Computed values

Within PET-MAD-S 1.6 (machine-learned potential), Pd4Cu5 [C2/m] is found to have a V/N of 13.1 Å3/atom. CsMgF3 [Pm-3m] was studied in hybrid DFT (HSE06), where its V/N equals 14.9 Å3/atom. WCr2PtP [P4/mmm] was studied in DFT (r2SCAN), where its V/N equals 16.2 Å3/atom. Within EAM (force field), tungsten [Pm-3n] (-2% uniaxial strain along [111]) is found to have a V/N of 15.1 Å3/atom. Measurements on unstrained W (Pm-3n) find a volume of 16.42 Å³/atom (diffraction). Pd5SnGa [P4/mmm] was studied in DFT (PBEsol), where its V/N equals 15.9 Å3/atom. Within HSE06+D3, Te2Se [R3m] (+2.4% biaxial strain in the (0001) plane) is found to have a V/N of 31.6 Å3/atom. Within DFT (r2SCAN), Ag2CdSTe [P3m1] is found to have a V/N of 24.7 Å3/atom. Within PET-OMat-S+D3(BJ) (machine-learned potential), SbNS2Cl6 [Immm] (at 6 GPa) is found to have a V/N of 20.6 Å3/atom. Experimentally, SbNS2Cl6 (Immm) at ambient pressure has a volume of 26.22 Å³/atom (diffraction).